DFT results

Q: What does PBEsol give for ZrS (space group P6₃/mmc)?
A: The ΔH_f is -1.7 eV/atom.

Task: estimate the PBEsol+D3 result for 4H-SnSe₂ (space group P6₃mc) (remark: doubtful: it relaxed to a cell whose proportions differ from the given one's by over 8%).
Answer: average volume per atom 25 Å³ per atom
As measured, SnSe2 (P-3m1) has a volume of 25.74 Å³/atom (diffraction).